Simulation summary

Measurements on Al0.5In0.5P (alloy, F-43m) find a smallest direct gap of 2.69 eV (film, 5 K). PBEsol gives the (11-20) face of CuPt-ordered InAlP2 (10.0 Å film) a calculated band gap of 1.01 eV.
PET-OMat-S (machine-learned potential) gives orthorhombic Pt2SiGe in Pmc2_1 an energy of formation of -0.55 eV per atom.
LDA gives the (010) face of orthorhombic Mg2Cu in Fddd (6.7 Å film) (remark: doubtful) a density of states within about 0.2 eV of the Fermi level of 0.475 states/eV per atom.
PBE predicts that the (10-10) face of trigonal TiMoN2 in P-3m1 (7.4 Å film) (remark: doubtful: it includes the strain energy of another functional's geometry) has a surface energy of 2.13 J/m².
In the lab, GeO2 (P3221) shows a band gap of 6.6 eV (hexagonal, quartz type). LDA gives α-quartz germanium oxide a calculated widest gap near the Fermi level of 3.288 eV and a calculated gap between filled and empty levels of 3.288 eV.
PBEsol predicts that trigonal HfTi2N3 in P-3m1 has a density of states within about 0.4 eV of the Fermi level of 0.361 states/eV per atom.
SevenNet-l3i5 (machine-learned potential) gives the (100) face of polar orthorhombic hafnium dioxide in Pca2_1 (7.8 Å film) a surface energy of 1.09 J/m².
PBE predicts that monoclinic BaMoAs2O8 in C2/m has a net moment of 0.17 μB per atom.
revTPSS gives the (0001) surface of akimotoite (MgSiO3) in R-3 (18.3 Å film) (remark: doubtful: it includes the strain energy of another functional's geometry) a surface energy of 1.15 J/m².
PBEsol predicts that a neutral phosphorus-on-platinum antisite defect (site 4 of 5) in orthorhombic Pt10Tl2AsP in Pmmm (28-atom cell) has a density of states within about 0.4 eV of the Fermi level of 0.355 states/eV per atom.
r2SCAN predicts that the (001) face of rock-salt thorium mononitride (7.7 Å film) has a surface energy of 1.30 J/m².
As measured, InS (orthorhombic, Pnnm) has a band gap of 1.9 eV. HSEsol gives hexagonal indium monosulfide in P-6m2 a calculated band gap of 1.51 eV.
PBEsol predicts that a (110) thin film of CoFe (about 10 Å thick, with Al for the outermost Fe) has a work function of 4.78 eV.
PBEsol+D3(BJ) predicts that a free-standing 2D crystal of portlandite CaH2O2 (2 layers) has an ionization potential of 4.77 eV.
As measured, Au (fcc, Fm-3m) has a mean surface energy of 1.4 J/m² (solid surface tension). LDA gives the (001) face of tetragonal gold in I4/mmm (5.7 Å film) (remark: doubtful: it includes the strain energy of another functional's geometry) a surface energy of 1.61 J/m².
PW91 predicts that Fe3Co2Ni in P-3m1 has a density of states within about 0.4 eV of the Fermi level of 0.964 states/eV per atom, a spin polarisation near the Fermi level of -71.03 % and a largest spin moment on one atom of 2.849 μB.
In experiments on MnSn2 (I4/mcm), the ordered moment is 2.36 μB (CuAl2 (C16) type, for Mn, 77 K, neutron diffraction). LDA predicts that tetragonal manganese distannide in I4/mcm has a density of states within about 0.2 eV of the Fermi level of 0.614 states/eV per atom, a spin polarisation near the Fermi level of -30.19 % and a largest spin moment on one atom of 1.992 μB.
AM05 gives a neutral vacant nitrogen site (site 2 of 6) in trigonal In2GaN3 in P3m1 (36-atom cell, from the pure elements) (remark: doubtful: it includes the strain energy of another functional's geometry) a defect formation energy of 1.37 eV.
r2SCAN+rVV10 gives lead substituting for gallium in cubic Nb6AlGa in Pm-3 (1 in 4) (remark: doubtful: it includes the strain energy of another functional's geometry) a substitution energy of 1.09 eV.
rev-vdW-DF2 gives Al substituting for Ge in GeS2 in C2/m (1 in 12) (remark: doubtful: the moment doesn't fit the electron count, so bands are partly filled on this k-mesh) a net spin moment of the cell of 0.889 μB and a largest spin moment on one atom of 0.090 μB.
PBEsol predicts that the (11-20) face of CuPt-ordered In2AsSb (6.7 Å film) has an electron affinity of 4.54 eV.
r2SCAN predicts that strontium substituting for thorium in tetragonal ThCu2Si2 in I4/mmm (1 in 5) has a lattice constant a of 4.117 Å, a lattice constant c of 9.813 Å, a mean distance from the doped site to its 16 nearest neighbours of 3.183 Å and a change in volume per atom of 0.648 %.
PBE predicts that a free-standing 2D crystal of CrCoS2Br2 has a net moment of 0.50 μB per atom.
HSE06@PBE gives the (100) surface of PbBr2 in P42/mnm (7.0 Å film) (remark: doubtful: the step to a band edge, which was taken from another method's bands, may not hold here) an ionization potential of 7.08 eV.